Within r2SCAN+D3(BJ), D022 TiAl<sub>3</sub> (I4/mmm, tetragonal) is found to have a V/N of 15.4 A^3/atom.

Within RPA@r2SCAN, RhNi<sub>2</sub>Mg<sub>3</sub> (P4/mmm, tetragonal) is found to have a formation energy per atom of -0.25 eV per atom.

TaVCSi (P-3m1, trigonal) was studied in optB88-vdW, where its density of states N(E) averaged over approximately E<sub>F</sub> ± 0.2 eV equals 0.442 states/eV per atom.

Within r2SCAN+SOC, B19 NbPt is found to have a formation energy per atom of -0.68 eV per atom.

Within BLYP, LaScAg<sub>2</sub>F<sub>8</sub> (I4/mmm, tetragonal) is found to have a bulk modulus of 84 GPa.

HfSnPtS<sub>6</sub> (P3m1, trigonal) was studied in HSE06 hybrid DFT (remark: doubtful: it includes the strain energy of another functional's geometry), where its formation energy per atom equals -0.87 eV per atom.

Within r2SCAN+D3(BJ), Zr<sub>2</sub>Pt<sub>2</sub>Se<sub>7</sub>Te (P3m1, trigonal) (+1.5% strain along the [1-100] axis, no transverse cell relaxation) (remark: without LO-TO splitting) is found to have a top zone-centre optical mode of 259 1/cm.

Within GW (G0W0@HSE06), YPdP (F-43m, cubic) is found to have a calculated E<sub>g</sub> (direct) of 1.204 eV.

Experimentally, ZnCu2SiS4 (Pmn21) has a smallest direct gap of 3.39 eV (wurtz-stannite, single crystal, E perpendicular to c, extrapolated to 0 K, piezoreflectance). ZnCu2SiS4 (Pmn21) was studied in B3LYP, where its calculated E<sub>g</sub> (direct) equals 3.022 eV.

Within r2SCAN meta-GGA, EuScZn<sub>4</sub> (Pmmm, orthorhombic) is found to have a V/N of 19.2 A^3/atom.

UCdNAs (R-3m, rhombohedral) was studied in HISS, where its calculated band-gap energy equals 0.00 eV.

Within PET-OMAD-S (machine-learned potential), Sc3Y2N5 (Immm) is found to have a Voigt–Reuss–Hill shear modulus of 139.6 GPa, a Young's modulus (Voigt–Reuss–Hill average) of 333.0 GPa, a Hill-averaged Poisson ratio of 0.193, a longitudinal sound velocity v<sub>l</sub> (polycrystalline) of 8.464 km/s, a polycrystalline transverse sound velocity of 5.223 km/s and an elastic Debye temperature θ<sub>D</sub> of 740.7 K.

In experiments on CoAsS (Pca21), the volume is 14.51 Å³/atom (diffraction). Within HSE06 hybrid DFT, CoAsS (Pmn2<sub>1</sub>, orthorhombic) is found to have a V/N of 14.6 A^3/atom.

Within PET-OMat-S (machine-learned potential), MnNi<sub>2</sub>Al<sub>3</sub> (P4/mmm, tetragonal) is found to have a formation energy per atom of -0.54 eV per atom.

Within BEEF-vdW, MgScTiCSn (Pmmm, orthorhombic) is found to have a density of states N(E) averaged over approximately E<sub>F</sub> ± 0.4 eV of 0.598 states/eV per atom and a mixing enthalpy with respect to P4/mmm MgSc<sub>2</sub>CSn and P4/mmm MgTi<sub>2</sub>CSn of 17.51 meV atom⁻¹.

Ba<sub>2</sub>Zn<sub>2</sub>SiIn (P-6m2, hexagonal) was studied in DFT (PBEsol), where its V/N equals 28.5 A^3/atom.

V<sub>3</sub>S<sub>2</sub>Se<sub>4</sub> (P-3m1, trigonal) was studied in TM, where its net magnetic moment μ equals 0.31 Bohr magnetons per atom.

Within SOGGA, SnSiGe2 (Fmm2) (+4.5% biaxial strain in the (010) plane) is found to have a density of states N(E) averaged over approximately E<sub>F</sub> ± 0.2 eV of 0.111 states/eV per atom, an energy relative to the unstrained structure of 28.74 meV atom⁻¹ and an avg. in-plane stress (+ = tension) of 3.766 GPa.

Experimentally, B (phase not stated) has a band gap of 1.55 eV (298 K). Within DFT-LDA, α-rhombohedral B is found to have a calculated band-gap energy of 1.36 eV.

A15 Mo<sub>3</sub>Ge (Pm-3n, cubic) was studied in vdW-DF2, where its density of states N(E) averaged over approximately E<sub>F</sub> ± 0.4 eV equals 0.512 states/eV per atom.

Within r2SCAN meta-GGA, HgBiSb (P3m1, trigonal) is found to have a V/N of 31.8 A^3/atom.

Co<sub>2</sub>SbAsS<sub>2</sub> (P2<sub>1</sub>, monoclinic) (uniaxially strained by +1% along [001]) was studied in HSE06 hybrid DFT, where its a-axis lattice constant equals 5.680 angstrom, its lattice parameter b equals 5.681 angstrom, its c equals 5.753 angstrom, its crystal density equals 6.775 g/cc, its average nearest-neighbor distance equals 2.312 angstrom and its minimum first-shell coordination distance d<sub>min</sub> of Sb equals 2.437 angstrom.

Within LAK, BaPt3Ge2 (P6/mmm) (remark: doubtful) is found to have a density of states N(E) averaged over approximately E<sub>F</sub> ± 0.2 eV of 0.520 states/eV per atom.

Within DFT (PBEsol), RuIr (P3m1, trigonal) is found to have a ρλ figure of merit for c-axis transport of 7.892 10⁻¹⁶ Ω m².